First-principles data

Formula & Space group & System & experiment & Functional & Remark & Result \\
\hline
Ag$_{5}$Cu(11$\bar{2}$0) slab & P$\bar{3}$m1 & 8.5 Å film & - & HSE12s & doubtful: it includes the strain energy of another functional's geometry & surface energy γ 0.85 J/m2 \\
B2 NiAl & Pm$\bar{3}$m & substitutional Pt on the Al site (PtAl), 1 in 16 & - & LDA & doubtful: it includes the strain energy of another functional's geometry & ΔE$_{sub}$ 0.62 eV \\
Ge$_{4}$Si$_{7}$C & R3 & neutral Si vacancy (VSi) (site 2 of 5), 24-atom cell, from the pure elements & - & LDA & doubtful: it includes the strain energy of another functional's geometry & energy of formation 2.45 eV \\
Ti5GeSb2 & I4/mcm & (101) surface, 11.5 Å film & - & r2SCAN+D3(BJ)-ATM & - & electronic density of states near the Fermi level (within about 0.2 eV) 0.967 states/eV per atom \\
SrPt$_{2}$GaAl & I$\bar{4}$m2 & substitutional Pd on the Pt site (PdPt), 1 in 10 & - & r2SCAN & - & unit-cell parameter a 4.229 angstrom; unit-cell parameter c 11.15 angstrom; doped-site bond distance d$_{avg}$, averaged over the 5 nearest neighbours 2.597 angstrom; relative change in volume per atom 0.137 % \\
Mg$_{14}$InSn & P4/mmm & neutral Mg vacancy (VMg) (site 3 of 5), 32-atom cell & - & mBEEF & - & electronic density of states near the Fermi level (within about 0.4 eV) 0.403 states/eV per atom \\
V3Co2Ga2 & R-3m & Ta substituting for V (next to 4 Co, 6 Ga and 4 V), 1 in 12 & - & r2SCAN+rVV10 & doubtful: it includes the strain energy of another functional's geometry & ΔE$_{sub}$ 0.86 eV \\
YCu$_{4}$As$_{2}$(100) slab & P4$_{2}$/mnm & 7.3 Å film & - & r2SCAN & - & surface energy γ 1.09 J/m2 \\
Ba$_{2}$LaNbO$_{6}$ & C2/m & - & volume = 15.61 Å³/atom (300 K, diffraction) & r2SCAN & - & cell volume per atom 16.2 Å³/atom \\
CdAlAsSe & R3m & - & - & r2SCAN & - & single-crystal elastic constant C44 24.16 GPa; Poisson's ratio (Voigt–Reuss–Hill average) 0.305; polycrystalline longitudinal sound velocity 4.594 km s⁻¹; shear sound speed (polycrystalline) 2.434 km s⁻¹; Debye temperature Θ$_{D}$ from the average sound velocity 275.6 K \\
InAl4P5 & I-4 & (100) surface, 8.8 Å film & - & PET-OMat-S (machine-learned potential) & - & surface energy γ 1.41 J/m2 \\
Y$_{4}$ON & F222 & - & - & r2SCAN & - & density 5.205 g/cc; mean distance to the closest neighbouring atom 2.402 angstrom; average bond length from O to its 6 closest atoms 2.446 angstrom; average bond length from N to its 6 closest atoms 2.415 angstrom \\
K$_{3}$SeO$_{4}$F & I4/mcm & substitutional Br on the F site (BrF), 1 in 4 & - & r2SCAN & - & ΔE$_{sub}$ 2.32 eV \\
Hf2SSe3 & Pmn21 & sheet, 2 layers & - & r2SCAN+D3(BJ) & doubtful & E$_{vac}$ − E$_{VBM}$ 5.91 eV \\
In4AsSb3 & Pmm2 & neutral As vacancy, 32-atom cell, from the pure elements & - & r2SCAN+D3(BJ)+SOC & doubtful: it includes the strain energy of another functional's geometry & energy of formation 2.91 eV \\
RbEuS$_{2}$ & R$\bar{3}$m & substitutional Cl on the S site (ClS), 1 in 14 & - & HSE06 & - & electronic density of states near the Fermi level (within about 0.4 eV) 0.263 states/eV per atom; spin polarization around the Fermi energy 100 %; total magnetization of the cell 43 Bohr magnetons; maximum site-projected spin moment 6.329 Bohr magnetons \\